Pb<sub>6</sub>S<sub>3</sub>Se<sub>2</sub>Te (P4/mmm, no. 123), at 1 gigapascals
functional: PET-OMAD-S (machine-learned potential)
volume: 27.6 Å³ per atom

zinc-blende aluminum nitride
functional: PBE
volume: 10.7 Å³ per atom
experiment: AlN (P63mc): volume 10.43 Å³/atom (diffraction)

KMnP (P4/nmm, no. 129), biaxially strained by +1.5% in the (001) plane
functional: PBE
remark: not the ground state
volume: 26.1 Å³ per atom
experiment: unstrained KMnP (P4/nmm): volume 22.77 Å³/atom (diffraction)

fcc copper
functional: GFN1-xTB (tight binding)
volume: 14.0 Å³ per atom
experiment: volume 11.81 Å³/atom (diffraction)

CaCuSe<sub>2</sub> (P4/mmm, no. 123)
functional: SevenNet-0 (machine-learned potential)
volume: 23.2 Å³ per atom

Eu<sub>3</sub>Pd<sub>20</sub>As<sub>6</sub> (Fm-3m, no. 225)
functional: PBE+U
volume: 17.5 Å³ per atom

Ba<sub>6</sub>SiGeO<sub>10</sub> (I-42m, no. 121), biaxially strained by +0.5% in the (110) plane
functional: PBEsol
volume: 16.9 Å³ per atom

luzonite-type In<sub>3</sub>GaAs<sub>4</sub> (P-43m, no. 215), ε_[110] = -1.5%, uniaxial
functional: PET-OMAD-S (machine-learned potential)
volume: 26.6 Å³ per atom

InAlSbAs (Pmm2, no. 25)
functional: PBEsol
volume: 28.5 Å³ per atom

NaTa3O8 (Pmmn), -2.4% uniaxial strain along [010]
functional: SevenNet-0+D3(BJ) (machine-learned potential)
volume: 14.2 Å³ per atom
experiment: unstrained NaTa3O8 (Ibam): volume 11.05 Å³/atom (diffraction)

Ag3Cu2NiSn2 (Pmm2), -1.5% biaxial strain in the (001) plane
functional: LDA
volume: 15.3 Å³ per atom

Be3AlPBi2 (P-6m2)
functional: PBE
volume: 20.1 Å³ per atom